Calculations on Y₃Si₅ (P6̄2m) with DFT (PBE) yield a crystal density of 4.30 g/cc, a formation energy with respect to competing phases of 10 meV per atom, a cohesive energy E_c of 5.11 eV atom⁻¹ and a DOS(E_F) of 0.37 per eV per atom. Calculations on CuLi₄Cl₅ (C2/m) with r2SCAN meta-GGA yield a crystal density of 2.68 g/cc, a formation energy with respect to competing phases of 45 meV per atom and a cohesive energy E_c of 3.40 eV atom⁻¹. In experiments on K2Ca(CO3)2 (R-3m), the volume is 13.80 Å³/atom (diffraction). Calculations on K2Ca(CO3)2 (R-3m) with r2SCANh yield a mean atomic volume of 13.6 Å³/atom. In the lab, Cu2S (P43212) shows a volume of 15.02 Å³/atom (diffraction). With DFT (PBE), we obtain for Cu₂S (Fm3̄m) a mean atomic volume of 14.5 Å³/atom. With HSE06 hybrid DFT, we obtain for ZrHfMg₂N₄ (Imma) a calculated smallest direct band-gap energy E_g,dir of 1.77 eV. Calculations on GeH₂Br₂ (P2₁) with r2SCAN+D4 yield a mean atomic volume of 25.2 Å³/atom. With r2SCAN+rVV10, we obtain for Mn₂GeTe₃ (R3̄m) a largest atomic magnetic moment of 4.38 μB, a μ_0M of 0.00 T and a min(E_non-FM) − E_FM of -91 meV per magnetic atom. With r2SCAN meta-GGA, we obtain for PdAg₂Cl₆ (P3̄1m) a mean atomic volume of 22.0 Å³/atom.